First-principles data

crystal & symmetry & theory & atomic volume [Å³/atom] & observed \\
\hline
CaY4Ge4Te & Pmmn & r²SCAN & 24 & - \\
Sc2TiFe5Co & P-3m1 & r²SCAN & 14 & - \\
TcAcGe3 & Pm-3n & r²SCAN & 21 & - \\
Si2O3Cl2 & I-42d & r²SCAN+rVV10 & 20 & Si2O3Cl2 (R-3): volume = 20.34 Å³/atom (291 K, diffraction) \\